First-principles data

DFT (PBEsol) gives V$_{3}$C [Pnma, orthorhombic] an atomic volume of 10.7 Å3/atom. SevenNet-l3i5 (machine-learned potential) predicts that Sr$_{2}$Sb$_{2}$O$_{7}$ [Cmc2$_{1}$, orthorhombic] has an atomic volume of 14.5 Å3/atom. r2SCAN meta-GGA predicts that Heusler TiPd$_{2}$Sn [Fm$\bar{3}$m, cubic] has an atomic volume of 16.5 Å3/atom. r2SCAN meta-GGA gives double perovskite Sr$_{2}$InNbO$_{6}$ [P2$_{1}$/c, monoclinic] an atomic volume of 13.4 Å3/atom. Measurements on it find a volume of 13.35 Å³/atom (diffraction). Stillinger-Weber (force field) gives ZnCd5S2SeTe3 [Cm] an atomic volume of 28.7 Å3/atom. DFT-LDA predicts that AlSiO$_{3}$ [P$\bar{3}$1m, trigonal] has an atomic volume of 10.7 Å3/atom. HSE06 hybrid DFT gives NiAg$_{3}$Cu$_{2}$Al$_{8}$ [Pm, monoclinic] an atomic volume of 15.2 Å3/atom. r2SCAN+rVV10 gives Sn3ZnO4 [Pm] an atomic volume of 18.0 Å3/atom. DFT (PBEsol) gives Sr4CuNi3Ge2Si2 [Fmm2] an atomic volume of 22.6 Å3/atom. HSE06 hybrid DFT predicts that Cs$_{2}$MgCrH$_{6}$ [P$\bar{3}$m1, trigonal] has an atomic volume of 17.7 Å3/atom. r2SCAN+SOC predicts that YScTi$_{2}$V$_{2}$Ir$_{4}$ [C222, orthorhombic] has an atomic volume of 18.1 Å3/atom. DFT (PBEsol) gives Zn$_{2}$CdHgTe$_{3}$Se [Cm, monoclinic] an atomic volume of 29.5 Å3/atom. r2SCAN meta-GGA predicts that Zn$_{2}$In$_{2}$GaGe [P1, triclinic] has an atomic volume of 20.0 Å3/atom. HSE06 hybrid DFT predicts that RuOs$_{2}$Pd$_{4}$ [C2/m, monoclinic] has an atomic volume of 14.3 Å3/atom. DFT (PBEsol) gives Mg$_{4}$Ag$_{6}$InHg [P2/m, monoclinic] an atomic volume of 18.0 Å3/atom. HSE06 hybrid DFT predicts that thortveitite-type Sc$_{2}$Ge$_{2}$O$_{7}$ [C2/m, monoclinic] has an atomic volume of 12.5 Å3/atom. DFT (PBEsol) predicts that Nb12CuPb3 [Fm-3] has an atomic volume of 18.1 Å3/atom. r2SCAN meta-GGA predicts that Cu2SiS3 [Imm2] has an atomic volume of 17.4 Å3/atom. r2SCAN meta-GGA gives Hf$_{2}$ZrTiN$_{4}$ [C2/m, monoclinic] an atomic volume of 11.2 Å3/atom. PET-OMAD-S (machine-learned potential) gives Al3B2As5 [R3m] an atomic volume of 19.2 Å3/atom. MACE-MPA-0 (machine-learned potential) gives ZrFe3B2 [P6/mmm] an atomic volume of 10.7 Å3/atom. r2SCAN meta-GGA gives CaZnGa$_{3}$ [I$\bar{4}$m2, tetragonal] an atomic volume of 19.1 Å3/atom. r2SCAN meta-GGA gives CaAu2GaGe [P4/nmm] an atomic volume of 20.3 Å3/atom. r2SCAN meta-GGA gives HfIrIn [P$\bar{6}$2m, hexagonal] an atomic volume of 18.5 Å3/atom. OFR2 predicts that TiNb$_{3}$Al$_{12}$ [Im$\bar{3}$m, cubic] has an atomic volume of 15.5 Å3/atom. PET-OMat-S (machine-learned potential) gives ZrMnZnCu$_{3}$ [R3m, rhombohedral] an atomic volume of 14.2 Å3/atom. DFT (PBEsol) predicts that CaAgTeF [P4/nmm, tetragonal] has an atomic volume of 20.1 Å3/atom. DFT (PBEsol) gives ordered Sc$_{0.25}$Al$_{0.75}$N [P$\bar{4}$3m, cubic] an atomic volume of 11.4 Å3/atom. SevenNet-l3i5 (machine-learned potential) predicts that Pr$_{2}$Ni$_{2}$ON$_{3}$ [Fmmm, orthorhombic] (remark: doubtful: it relaxed to a cell whose proportions differ from the given one's by over 8%) has an atomic volume of 13.2 Å3/atom. DFT (PBEsol) gives Au$_{4}$Cu$_{4}$In [I4/m, tetragonal] an atomic volume of 15.2 Å3/atom. DFT (PBEsol) gives sanguite (KCuCl$_{3}$) (remark: not the ground state) an atomic volume of 23.6 Å3/atom. When it is measured, the volume is 24.06 Å³/atom (diffraction). r2SCAN+rVV10 predicts that WTlOBr$_{4}$ [C2/m, monoclinic] has an atomic volume of 26.0 Å3/atom.